At the PBE level, Ge3 Pb1 S1 Se3 (R3m) shows a volumetric mass density of 5.921 g/cm³, a mean nearest-neighbour distance of 2.740 Å, a unit-cell parameter a of 4.029 Å, a cell length c of 41.54 Å and a Pb-site bond length averaged over the 6 nearest neighbours of 3.111 Å.
At the PBE level, Cu1 Mo3 (R-3m) shows a volumetric mass density of 9.533 g/cm³, a mean nearest-neighbour distance of 2.729 Å, a unit-cell parameter a of 2.729 Å, a cell length c of 28.48 Å and a Mo-site bond length averaged over the 12 nearest neighbours of 2.802 Å.
At the PBEsol level, Pb1 Se2 Zn1 (P3m1) shows a volumetric mass density of 6.154 g/cm³, a mean nearest-neighbour distance of 2.560 Å, a unit-cell parameter a of 4.052 Å, a cell length c of 8.172 Å and a Pb-site bond length averaged over the 4 nearest neighbours of 2.955 Å.
According to PBE, HfTi2N3 (C2/m) has a volumetric mass density of 8.461 g/cm³ and a mean nearest-neighbour distance of 2.165 Å.
At the PBE level, Ca1 Y1 (Pm-3m) (-2% uniaxial strain along [110]) shows a volumetric mass density of 3.015 g/cm³, a mean nearest-neighbour distance of 3.576 Å, a shortest Ca–neighbor distance in the first coordination shell of 3.576 Å, a largest Ca–ligand distance in the first coordination shell of 3.600 Å and a strain averaged over the two transverse directions of 0.774 %.
At the PBEsol level, Ga5AlP3Sb3 (R3) shows a volumetric mass density of 4.750 g/cm³, a mean nearest-neighbour distance of 2.438 Å, a unit-cell parameter a of 7.060 Å, a cell length c of 20.26 Å and a P-site bond length averaged over the 4 nearest neighbours of 2.432 Å.
At the rev-vdW-DF2 level, Ge4 Se3 Te1 (P4mm) shows a volumetric mass density of 5.648 g/cm³, a mean nearest-neighbour distance of 2.646 Å, a unit-cell parameter a of 4.066 Å, a cell length c of 11.65 Å and a Ge-site bond length averaged over the 6 nearest neighbours of 2.897 Å.
In the lab, GeS (Pnma) shows a density of 4.24 g/cm³ (single crystal, 298 K) and a = 10.494, b = 3.642, c = 4.305 Å (orthorhombic layered, single crystal, 300 K, single-crystal XRD, on the paper's own axes). According to rev-vdW-DF2, orthorhombic GeS (Pnma) has a volumetric mass density of 4.176 g/cm³, a mean nearest-neighbour distance of 2.461 Å, a unit-cell parameter a of 10.56 Å, a length of lattice vector b of 3.685 Å, a cell length c of 4.277 Å and a S-site bond length averaged over the 3 nearest neighbours of 2.465 Å.
According to PBE, As1 Ga1 In3 Sb3 (Pmm2) has a volumetric mass density of 5.358 g/cm³, a mean nearest-neighbour distance of 2.754 Å, a unit-cell parameter a of 4.532 Å, a length of lattice vector b of 4.541 Å, a cell length c of 12.87 Å and an As-site bond length averaged over the 4 nearest neighbours of 2.669 Å.
At the PBEsol level, Ge1 Mg2 S4 Zn1 (P4mm) shows a volumetric mass density of 3.748 g/cm³, a mean nearest-neighbour distance of 2.551 Å, a unit-cell parameter a of 3.663 Å, a cell length c of 10.40 Å and a Ge-site bond length averaged over the 6 nearest neighbours of 2.605 Å.
As measured, O2 Ta1 (tetragonal, P42/mnm) has a density of 10 g/cm³ (298 K). According to LDA, O2 Ta1 (Pa-3) has a volumetric mass density of 11.36 g/cm³, a mean nearest-neighbour distance of 2.041 Å, a unit-cell parameter a of 4.993 Å and a Ta-site bond length averaged over the 6 nearest neighbours of 2.041 Å.
At the r2SCAN level, NbW2VSi5 (Cm) shows a volumetric mass density of 8.612 g/cm³, a mean nearest-neighbour distance of 2.621 Å, a unit-cell parameter a of 8.587 Å, a length of lattice vector b of 3.224 Å, a cell length c of 9.751 Å and a conventional unit cell angle β of 111.4 deg.
According to LDA, C1 Ge2 Pb3 (P3m1) has a volumetric mass density of 8.279 g/cm³, a mean nearest-neighbour distance of 2.483 Å, a unit-cell parameter a of 4.154 Å, a cell length c of 10.46 Å and an average distance from the Pb site to its first coordination shell of 2.552 Å.
According to PBEsol, LaLi2InO4 (C2/m) (at 10 GPa) has a volumetric mass density of 6.099 g/cm³, a mean nearest-neighbour distance of 2.079 Å and an In-site bond length averaged over the 6 nearest neighbours of 2.183 Å.
When BaZrO3 (Pm-3m) is measured, the density is 6.26 g/cm³ (pycnometry) and a = 4.193 Å (cubic perovskite). At the PBEsol level, cubic BaZrO<sub>3</sub> (Pm-3m) (started as Amm2) shows a volumetric mass density of 6.285 g/cm³, a mean nearest-neighbour distance of 2.263 Å, a unit-cell parameter a of 4.181 Å and a shortest distance between zirconium and a neighbouring atom of 2.090 Å.
At the PBE level, CuCo2Ni (Pmm2) shows a volumetric mass density of 8.892 g/cm³, a mean nearest-neighbour distance of 2.489 Å, a unit-cell parameter a of 2.497 Å, a length of lattice vector b of 4.142 Å, a cell length c of 4.336 Å and a Cu-site bond length averaged over the 12 nearest neighbours of 2.514 Å.
According to PBEsol, Al4 As1 N3 (P-43m) has a volumetric mass density of 3.579 g/cm³, a mean nearest-neighbour distance of 2.011 Å, a unit-cell parameter a of 4.708 Å and a N-site bond length averaged over the 4 nearest neighbours of 1.976 Å.
At the PBEsol level, Li1 O8 Ta3 (Pmmn) shows a volumetric mass density of 7.032 g/cm³, a mean nearest-neighbour distance of 1.866 Å, a unit-cell parameter a of 3.776 Å, a length of lattice vector b of 8.666 Å, a cell length c of 9.781 Å and a Li-site bond length averaged over the 5 nearest neighbours of 2.304 Å.
In experiments on Si3N4 (P63/m), the density is 3.1 g/cm³ (β, ceramic, hot-pressed) and a = 7.608, c = 2.91 Å (β). According to PBE, beta-Si<sub>3</sub>N<sub>4</sub> has a volumetric mass density of 3.132 g/cm³, a mean nearest-neighbour distance of 1.745 Å, a unit-cell parameter a of 7.663 Å, a cell length c of 2.926 Å and a shortest distance between silicon and a neighbouring atom of 1.742 Å.
According to PBE, Co2 Mo1 P2 Re1 (Pmn2<sub>1</sub>) has a volumetric mass density of 10.62 g/cm³, a mean nearest-neighbour distance of 2.235 Å, a unit-cell parameter a of 3.771 Å, a length of lattice vector b of 5.714 Å, a cell length c of 6.704 Å and an average distance from the Mo site to its first coordination shell of 2.348 Å.
At the PBE level, Fe4Co3Pt (P4/mmm) shows a volumetric mass density of 10.13 g/cm³, a mean nearest-neighbour distance of 2.488 Å, a unit-cell parameter a of 3.951 Å, a cell length c of 6.250 Å and a Pt-site bond length averaged over the 8 nearest neighbours of 2.583 Å.
According to PBEsol, Cd1 O4 Zn3 (Cm) has a volumetric mass density of 6.009 g/cm³, a mean nearest-neighbour distance of 1.996 Å, a unit-cell parameter a of 12.19 Å, a length of lattice vector b of 3.309 Å, a cell length c of 5.767 Å and a conventional unit cell angle β of 117.8 deg.
According to PBEsol, Si2 Ta1 Zr1 (Pm) has a volumetric mass density of 8.479 g/cm³, a mean nearest-neighbour distance of 2.533 Å, a unit-cell parameter a of 5.129 Å, a length of lattice vector b of 3.757 Å, a cell length c of 13.35 Å and a conventional unit cell angle β of 90.70 deg.
At the PBEsol level, B12 Ge1 La1 (P4/mmm) shows a volumetric mass density of 4.023 g/cm³, a mean nearest-neighbour distance of 1.849 Å, a unit-cell parameter a of 4.127 Å, a cell length c of 8.268 Å and a Ge-site bond length averaged over the 24 nearest neighbours of 3.032 Å.